Computed values

compound	space group	functional	remark	result	experiment
trigonal RbZnScBr6	P312, trigonal	hybrid DFT (HSE06)	-	calculated direct band gap 4.27 eV; calculated band-gap energy (incl. SOC) 4.11 eV; calculated minimum vertical band gap in the presence of SOC 4.11 eV	-
monoclinic K3TlFe2Cl9	Cm, monoclinic	r2SCAN+U+rVV10	-	calculated direct band gap 1.43 eV; calculated band-gap energy (incl. SOC) 1.09 eV	-
monoclinic CeTiO4	P2/c, monoclinic	hybrid DFT (HSE06)	-	calculated direct band gap 3.43 eV; calculated band-gap energy (incl. SOC) 3.19 eV	-
α-Zr(HPO4)2·H2O	-	r2SCAN+rVV10	-	calculated direct band gap 5.62 eV	-
C6H3ClF5N	P-1	hybrid DFT (HSE06)	-	calculated direct band gap 5.06 eV; calculated band-gap energy (incl. SOC) 4.93 eV	-
monoclinic KCrAs2OSe6	C2, monoclinic	r2SCAN+rVV10	-	calculated direct band gap 1.40 eV	-
C12H17MnN3	P-1	hybrid DFT (HSE06)	-	calculated direct band gap 4.11 eV	-
monoclinic HfF4	P21/c, monoclinic	hybrid DFT (HSE06)	-	calculated direct band gap 8.75 eV; calculated band-gap energy (incl. SOC) 8.68 eV; calculated minimum vertical band gap in the presence of SOC 8.72 eV	-
monoclinic C21H14N2O3	P21, monoclinic	hybrid DFT (HSE06)	-	calculated direct band gap 3.69 eV; calculated band-gap energy (incl. SOC) 3.63 eV	-
MgWO4	P2/c	hybrid DFT (HSE06)	-	calculated direct band gap 4.72 eV; calculated band-gap energy (incl. SOC) 4.40 eV; calculated minimum vertical band gap in the presence of SOC 4.71 eV	band gap 4.06 eV (wolframite, monoclinic), band gap 4.95 eV (77 K, excitation threshold of thermally stimulated luminescence)
tetragonal Ba3CoN2F	P4/mmm, tetragonal	hybrid DFT (HSE06)	-	calculated direct band gap 0.27 eV	-
monoclinic Nd3IrO7	Pm, monoclinic	hybrid DFT (HSE06)	4f levels left out	calculated direct band gap 1.45 eV	-
trigonal Cs3Mg2GeBr9	P-3m1, trigonal	hybrid DFT (HSE06)	-	calculated direct band gap 3.84 eV; calculated band-gap energy (incl. SOC) 3.21 eV	-
RbFeNbS3	P21/m	hybrid DFT (HSE06)	-	calculated direct band gap 0.77 eV	-
NaVTeO5	P21/c	hybrid DFT (HSE06)	-	calculated direct band gap 4.31 eV; calculated band-gap energy (incl. SOC) 4.30 eV; calculated minimum vertical band gap in the presence of SOC 4.30 eV	-
orthorhombic Cs6SF4	Cmcm, orthorhombic	r2SCAN+rVV10	-	calculated direct band gap 2.60 eV	-